DFT results

With r2SCAN meta-GGA, we obtain for a (0001) slab of Zr7Rh3B16 (R-3m, rhombohedral) a γ_surf of 1.87 J/m².
Calculations on Cd2SiO4 (Fd-3m) with r2SCAN meta-GGA yield a net magnetization of 0.00 Bohr magnetons per atom.
Calculations on a (001) slab of Mn2NiPd5 (Cmmm, orthorhombic) with r2SCAN meta-GGA yield a γ_surf of 1.74 J/m².
With r2SCAN+rVV10, we obtain for a (10-17) slab of WB4 (R-3m, rhombohedral) an E_vac − EF of 4.89 eV.
With r2SCAN meta-GGA, we obtain for the (110) surface of Ga4GeAs3 (P-43m) (remark: on the GaAs side of (110), O next to Ga, H to As) a dissociation barrier of adsorbed H2O (r2SCAN) of 0.80 eV, a transition-state energy ETS for dissociative adsorption of H2O (r²SCAN) of -0.05 eV and a DFT-r2SCAN energy of side-by-side H2O dissociation products of -0.52 eV.
Calculations on Ba12H5I12F7 (P222, orthorhombic) with HSE06 hybrid DFT yield a ΔEf of -2.37 eV per atom.
Calculations on AgHg2InTe4 (I-42m, tetragonal) with HSE06+D3 yield a ΔEf of -0.25 eV per atom.
Calculations on Ti4W8Au3 (I4mm, tetragonal) with r2SCAN meta-GGA (remark: the magnetic order is undecided) yield a largest local moment of 0.67 μB, a magnetization of 0.00 T, a Fermi-level spin polarization magnitude of 0.00 % and an energy of the lowest non-ferromagnetic order relative to the ferromagnetic state of -1 meV per magnetic atom.
With r2SCAN+rVV10, we obtain for GdFeSb17As5S36 (P1, triclinic) a theoretical density of 4.36 g/cc, an E_compound − E_competing phases of 33 meV atom⁻¹ and a cohesion energy of 3.40 eV per atom.
With r2SCAN meta-GGA, we obtain for LaRhGeO5 (Pbam, orthorhombic) a bulk modulus B of 175 GPa.
Calculations on BaTaO3 (P6_3/mmc, hexagonal) with r2SCAN meta-GGA yield a ΔEf of -3.10 eV per atom.
With r2SCAN meta-GGA, we obtain for LaScS3 (Pnma, orthorhombic) a ΔEf of -2.37 eV per atom.
With r2SCAN meta-GGA, we obtain for a (012) slab of Sr2Ga3Ge (Fmmm, orthorhombic) a γ_surf of 0.81 J/m².
With r2SCAN meta-GGA, we obtain for Ca2MgSe2F2 (R-3m, rhombohedral) a net magnetization of 0.00 Bohr magnetons per atom.
With G₀W₀@r2SCAN, we obtain for α-Al4SiC4 (start: r²SCAN) a minimum direct G0W0 band gap (r2SCAN starting point) of 2.91 eV and a minimum direct gap minus fundamental gap from G0W0 on top of r2SCAN of 0.71 eV. In experiments on it, the smallest direct gap is 3.2 eV (hexagonal wurtzite-type Al4SiC4, phase modulated spectroscopic ellipsometry).
Calculations on Cs11La13N2Se3S20 (Pm, monoclinic) with r2SCANh yield a net magnetization of 0.00 Bohr magnetons per atom.
Calculations on a neutral S vacancy in Ca8Cd2As2S7 (R-3m) with r2SCAN+rVV10 yield a total magnetic moment difference (cell with one vacancy minus perfect cell) of 0.00 μB.
Calculations on Na2AuAs (Cmcm, orthorhombic) with r2SCAN+rVV10 yield a theoretical density of 6.01 g/cc, an E_compound − E_competing phases of -76 meV atom⁻¹ and a cohesion energy of 2.84 eV per atom.
Calculations on DyCuO2 (R-3m, rhombohedral) with HSE06 hybrid DFT yield an average volume per atom of 15.4 Å³/atom.
Calculations on CrSn6Ge6Te13 (R3, rhombohedral) with r2SCAN meta-GGA yield a ΔEf of -0.13 eV per atom.
With r2SCAN meta-GGA, we obtain for HfPt5Zn2 (I4/mmm, tetragonal) a theoretical density of 17.59 g/cc, an E_compound − E_competing phases of 32 meV atom⁻¹, a cohesion energy of 5.57 eV per atom and a density of states at the Fermi energy of 0.34 per eV per atom.
With r2SCAN meta-GGA, we obtain for a (010) slab of KWO3 (Cmcm, orthorhombic) a γ_surf of 0.22 J/m².
Calculations on Tl2CuAsO4 (P21) with r2SCAN meta-GGA yield a net magnetization of 0.00 Bohr magnetons per atom.
Calculations on Cu3Ta4O12 (Im-3, cubic) with r2SCAN+U yield an average volume per atom of 11.4 Å³/atom.